Compound & Symmetry & Theory & Volume per atom [Å3/atom] & experiment \\
\hline
CsCl-type AlRu & - & PBEsol & 13.3 & volume 13.39 Å³/atom (diffraction) \\
Ti3CrCN3 & Cm & r²SCAN & 9.5 & - \\